When the K<sub>i</sub><sup>×</sup> defect in CuKTe in #187 (24-atom cell) is calculated with r2SCAN meta-GGA, the computed maximum gap around the Fermi energy is 0.626 eV and the computed E<sub>LUMO</sub> − E<sub>HOMO</sub> is 0.000 eV.

We ran r2SCAN-L on the P<sub>Te</sub> defect (site 3 of 3) in Hf<sub>4</sub>S<sub>4</sub>SeTe<sub>3</sub> in #1 (1 in 6) (remark: doubtful: the average over energy may be far from the value at the Fermi level itself, and can even change the other way) and found that its near-Fermi-level density of states (DOS, window half-width ≈ 0.4 eV) is 0.179 states/eV per atom.

When a (10-10) slab of Al<sub>3</sub>IrHf<sub>2</sub> in #194 (13.5 Å film) is calculated with DFT (PBEsol), the E<sub>surf</sub> is 1.82 J/m².

When Zn substituting for Pd in VPdNi4 in F-43m (1 in 4) is calculated with r2SCAN meta-GGA, the substitution energy is 0.03 eV.

We ran DFT (PBEsol) on ZnTi<sub>2</sub>O in #63 and found that its volume is 12.3 Å³/atom.

We ran r2SCAN meta-GGA on the (100) surface of Cr8N in P42/mnm (4.1 Å film) and found that its E<sub>surf</sub> is 3.30 J/m².

We ran r2SCAN0 on the He<sub>i</sub><sup>×</sup> defect in AuRbCsP in #40 (32-atom cell) and found that its computed maximum gap around the Fermi energy is 2.426 eV and its computed E<sub>LUMO</sub> − E<sub>HOMO</sub> is 2.426 eV.

When a (110) slab of AgPt<sub>2</sub>Mo in #123 (5.9 Å film) is calculated with HISS+SOC (remark: doubtful: it includes the strain energy of another functional's geometry), the E<sub>surf</sub> is 2.22 J/m².

We ran HSE06 hybrid DFT on a neutral Y vacancy in Y3PdAuAgIn3 in P3 (27-atom cell) (remark: doubtful) and found that its near-Fermi-level density of states (DOS, window half-width ≈ 0.4 eV) is 0.422 states/eV per atom.

When Nb<sub>3</sub>Ti<sub>3</sub>GeSi<sub>2</sub> in #189 is calculated with HSE06 hybrid DFT, the near-Fermi-level density of states (DOS, window half-width ≈ 0.2 eV) is 0.449 states/eV per atom.

When the Mn<sub>Ni</sub> defect (site 1 of 3) in Ni<sub>3</sub>PtFe<sub>4</sub> in #123 (1 in 12) is calculated with r2SCAN meta-GGA, the near-Fermi-level density of states (DOS, window half-width ≈ 0.4 eV) is 0.642 states/eV per atom, the spin polarization near the Fermi level is -56.73 %, the net spin magnetization integrated over the cell is 59.44 μB and the highest spin magnetic moment among all atomic sites is 3.607 μB.

We ran r2SCAN meta-GGA on the Rh<sub>Co</sub> defect in CoLa<sub>2</sub>MgO<sub>6</sub> in #148 (1 in 4) and found that its lattice constant a is 5.518 Å, its unit-cell parameter c is 13.23 Å, its average of the 6 shortest interatomic distances from the doping site is 1.971 Å and its change in average atomic volume is 1.675 %.

When a (110) slab of AlGa<sub>2</sub>InSe<sub>6</sub> in #15 (8.4 Å film) is calculated with HSE12, the computed energy band gap is 2.47 eV.

We ran PBEsol+DMFT on the V<sub>Nb</sub><sup>×</sup> defect (site 3 of 4) in Nb<sub>4</sub>Ta<sub>2</sub>C<sub>3</sub> in #8 (27-atom cell) and found that its largest screened d-shell local moment in the paramagnetic phase is 0.076 μB and its max. instantaneous d moment is 1.684 μB.

When a vanadium dopant on a zirconium site in Zr<sub>2</sub>Si in #140 (1 in 16) is calculated with PET-MAD-S 1.6 (machine-learned potential), the substitution energy is 1.15 eV.

We ran r2SCAN50 on the V<sub>Ac</sub><sup>×</sup> defect in YAcNa<sub>2</sub>S<sub>4</sub> in #10 (32-atom cell) and found that its computed maximum gap around the Fermi energy is 2.173 eV, its computed E<sub>LUMO</sub> − E<sub>HOMO</sub> is 0.000 eV, its net spin magnetization integrated over the cell is 3 μB and its highest spin magnetic moment among all atomic sites is 0.440 μB.

In experiments on IrTa (Pmma), the volume is 15.47 Å³/atom (diffraction). When IrTa in #141 is calculated with PET-OMat-S (machine-learned potential), the volume is 16.2 Å³/atom.

We ran HSE06 hybrid DFT on the V<sub>Si</sub><sup>×</sup> defect in MoZr<sub>2</sub>Si<sub>2</sub> in #127 (30-atom cell, from the pure elements) (remark: doubtful: it includes the strain energy of another functional's geometry) and found that its defect formation energy is 3.93 eV.

We ran rSCAN on A15 W and found that its near-Fermi-level density of states (DOS, window half-width ≈ 0.4 eV) is 0.388 states/eV per atom.

We ran r2SCAN meta-GGA on the In<sub>Rh</sub> defect in RhV in #123 (1 in 16) and found that its near-Fermi-level density of states (DOS, window half-width ≈ 0.4 eV) is 0.932 states/eV per atom.

We ran DFT (PBEsol) on Al<sub>2</sub>In<sub>3</sub>N<sub>2</sub>P<sub>3</sub> in #44 (remark: doubtful) and found that its orientationally averaged effective hole mass (harmonic average) is 0.152 mₑ.

When a (001) slab of Bi<sub>3</sub>Te<sub>2</sub>Se<sub>2</sub> in #12 (14.8 Å film) is calculated with r2SCAN meta-GGA, the near-Fermi-level density of states (DOS, window half-width ≈ 0.2 eV) is 0.366 states/eV per atom.

When a (010) film of LaIrAl (about 8 Å thick (on the ordered crystal's own axes), with In for the outermost Al) is calculated with DFT (PBEsol), the workfunction is 3.48 eV.

In experiments on undoped Ga2S3 (Cc), the band gap is 2.8 eV. When the Na<sub>Ga</sub> defect (site 1 of 2) in α′-Ga<sub>2</sub>S<sub>3</sub> in #9 (25% Na) is calculated with SCAN0, the computed maximum gap around the Fermi energy is 4.222 eV and the computed E<sub>LUMO</sub> − E<sub>HOMO</sub> is 4.222 eV.